[PBEsol] Ru(0001) under 1.5% of biaxial compression: E_vac − E_F = 5.25 eV
[RPBE on rescaled PBEsol geometries] Cu in Fm-3m, (9 9 -1) facet, vicinal to (110), no surface reconstruction (remark: not checked against measurements): E_vac − E_F = 4.22 eV
[RPBE on rescaled PBEsol geometries] TiN in Fm-3m, (112) surface, unreconstructed, vicinal to N-ended (111), second lowest-energy edge termination in PBEsol at midway chemical potentials, whose least coordinated atom is Ti with 3 neighbours, with 1.3 fewer N atoms per period than the crystal and its terraces would have (remark: not checked against measurements): E_vac − E_F = 3.78 eV [experimental value: TiN (Fm-3m): work function 3.74 eV (approximate value)]
[r²SCAN+rVV10//rev-vdW-DF2] WAl5 in P6_322, (10-12) surface plane, outer planes as cut: Al2/AlW/Al2/Al2 at depths of 0.0/0.5/1.0/1.5 Å (remark: not checked against measurements): E_vac − E_F = 4.49 eV
[rev-vdW-DF2] Mo in Im-3m, (321) surface plane (remark: not checked against measurements): E_vac − E_F = 4.46 eV [experimental value: work function 4.14 eV ((321) face, relative to emitter average, field emission)]
[PBEsol] W(110) with 25% of its top-layer atoms replaced by Sn (remark: the added element's arrangement is assumed): E_vac − E_F = 4.51 eV
[rev-vdW-DF2] Al3Ti in I4/mmm, (103) surface, outer planes as cut: Al/Ti/Al/Al at depths of 0.0/0.6/1.1/1.7 Å, axes: 3.8 × 3.8 × 8.6 Å (remark: not checked against measurements): E_vac − E_F = 4.34 eV
[LDA on rescaled PBEsol geometries] CoSi2, (112) surface plane, fluorite structure, unreconstructed, stoichiometric, vicinal to (111), terraces terminated by a complete Si-Co-Si trilayer, second most stable edge termination in PBEsol at mid-range chemical potentials, lowest-coordinated atom 5-fold Si (remark: not checked against measurements): E_vac − E_F = 5.07 eV
[r²SCAN+rVV10 on rescaled PBEsol geometries] NiAl in Pm-3m, (110) surface plane, non-reconstructed (remark: not checked against measurements): E_vac − E_F = 4.91 eV [experimental value: work function 4.81 eV (CsCl structure (B2), (110) face, photoemission low-energy cutoff)]
[LDA on rescaled PBEsol geometries] Ir in Fm-3m, (557) surface plane, vicinal to (111), no surface reconstruction (remark: not checked against measurements): E_vac − E_F = 5.72 eV [experimental value: Ir (phase not stated): work function 5.4 eV (Richardson work function, thermionic emission)]
[optB88-vdW//rev-vdW-DF2] WSi2 in I4/mmm, (110) surface, axes: 3.2 × 3.2 × 7.9 Å (remark: not checked against measurements): E_vac − E_F = 4.54 eV [experimental value: WSi2 (I4/mmm): work function 4.7 eV (300 K)]
[optB88-vdW//rev-vdW-DF2] Pd2Si in P-62m, (0001) surface plane, outer planes as cut: Pd3Si2/Pd3Si/Pd3Si2/Pd3Si at depths of 0.0/1.7/3.5/5.2 Å (remark: not checked against measurements): E_vac − E_F = 4.71 eV [experimental value: Pd2Si (P-62m): work function 5.1 eV]
[RPBE//rev-vdW-DF2] CuAl2 in I4/mcm, (310) surface plane, outer planes as cut: Cu2/Al/Al/Al at depths of 0.0/0.3/0.4/1.6 Å, axes: 6.0 × 6.0 × 4.9 Å (remark: not checked against measurements): E_vac − E_F = 4.05 eV
[RPBE] Ag(111): E_vac − E_F = 4.25 eV
[rev-vdW-DF2] Rh2Si in Pnma, (111) surface plane, outer planes as cut: Rh/Rh/Si/Si at depths of 0.0/0.2/0.8/1.0 Å, axes: 5.5 × 3.9 × 7.4 Å (remark: not checked against measurements): E_vac − E_F = 4.64 eV
[r²SCAN+rVV10//rev-vdW-DF2] IrSi in Pnma, (101) surface plane, outer planes as cut: Si/Ir2/Ir2/Si at depths of 0.0/0.2/1.9/2.1 Å, axes: 5.6 × 3.3 × 6.3 Å (remark: not checked against measurements): E_vac − E_F = 4.97 eV [experimental value: IrSi (Pnma): work function 5.08 eV (photoemission in UHV)]
[r²SCAN+rVV10//rev-vdW-DF2] ZrSi2 in Cmcm, (110) surface, outer planes as cut: Zr/Zr/Si/Si at depths of 0.0/0.8/1.3/2.0 Å, axes: 3.7 × 14.8 × 3.7 Å (remark: not checked against measurements): E_vac − E_F = 3.51 eV [experimental value: ZrSi2 (Cmcm): work function 3.8 eV (298 K)]
[RPBE//rev-vdW-DF2] TiSi in Pnma, (110) surface plane, outer planes as cut: Ti/Ti/Si/Si at depths of 0.0/0.5/0.9/1.2 Å, axes: 6.5 × 3.6 × 5.0 Å (remark: not checked against measurements): E_vac − E_F = 3.30 eV
[LDA on rescaled PBEsol geometries] Rh in Fm-3m, (335) surface, unreconstructed, vicinal to (111) (remark: not checked against measurements): E_vac − E_F = 5.31 eV [experimental value: Rh (fcc, Fm-3m): work function 4.8 eV (photoelectric)]
[r²SCAN+rVV10 on rescaled PBEsol geometries] MoSi2, (4 3 -3) facet, C11b structure, unreconstructed, vicinal to (110) (remark: not checked against measurements): E_vac − E_F = 4.19 eV
[optB88-vdW//rev-vdW-DF2] NiSi in Pnma, (201) surface, outer planes as cut: Si/Ni/Si/Ni at depths of 0.0/0.4/0.5/0.6 Å, axes: 5.2 × 3.4 × 5.6 Å (remark: not checked against measurements): E_vac − E_F = 4.96 eV [experimental value: NiSi (Pnma): work function 4.7 eV]
[RPBE//rev-vdW-DF2] HfSi in Pnma, (101) surface, outer planes as cut: Si/Hf/Hf/Hf at depths of 0.0/0.1/1.1/1.5 Å, axes: 6.9 × 3.8 × 5.2 Å (remark: not checked against measurements): E_vac − E_F = 4.09 eV
[RPBE//rev-vdW-DF2] NbAl3 in I4/mmm, (001) surface plane, outer planes as cut: Al2/AlNb/Al2/AlNb at depths of 0.0/2.2/4.3/6.5 Å, axes: 3.8 × 3.8 × 8.6 Å (remark: not checked against measurements): E_vac − E_F = 4.18 eV
[RPBE] Au (100): E_vac − E_F = 4.89 eV
[r²SCAN+rVV10//rev-vdW-DF2] Ni2Al3 in P-3m1, (11-21) surface plane, outer planes as cut: Ni/Al/Ni/Al at depths of 0.0/0.3/0.5/0.9 Å, axes: 4.0 × 4.0 × 4.9 Å (remark: not checked against measurements): E_vac − E_F = 4.47 eV
[PBEsol] 2 ML of pseudomorphic Ti on Ta(110) (remark: the added element's arrangement is assumed): E_vac − E_F = 4.32 eV